Calculated properties

Al1 Sc1 Se2 Te2 Zn1 [C2, no. 5]
functional: GGA-PBEsol
calculated direct band gap: 1.048 eV

Bi2 Ni1 Ru1 Ti2 [I-42d, no. 122], +1.6% biaxial strain in the (001) plane
functional: BLYP
calculated direct band gap: 0.566 eV

Cu1 I4 Li3 [Amm2, no. 38]
functional: HSE06 hybrid DFT
calculated direct band gap: 3.791 eV
directional harmonic mean hole mass ⟨1/m_h*⟩⁻¹: 0.868 mₑ

Ba2 I6 Sn1 [R-3m, no. 166]
functional: DFT-LDA
calculated direct band gap: 1.903 eV

coesite (SiO2) [C2/c], -1.6% uniaxial strain along [001]
functional: DD-RSH-CAM
remark: doubtful: a label or description may not fit the structure that was computed
calculated direct band gap: 10.63 eV
experiment: unstrained SiO2 (P42/mnm): optical gap = 8.75 eV (single crystal, 290 K, optical absorption threshold)

Ca1 Mg4 O6 Sr1 [C2/m, no. 12], +1.5% biaxial strain in the (001) plane, other dimensions held
functional: DD-RSH-CAM
calculated direct band gap: 6.349 eV

trilithium vanadate [C2/m, no. 12]
functional: DD-RSH-CAM
calculated direct band gap: 3.033 eV
experiment: Li3VO4 (Pmn21): optical gap = 3.87 eV (single crystal, UV-visible transmission edge)

CsLiGeF6 [P312]
functional: HSE06 hybrid DFT
calculated direct band gap: 8.523 eV
directional harmonic mean hole mass ⟨1/m_h*⟩⁻¹: 2.815 mₑ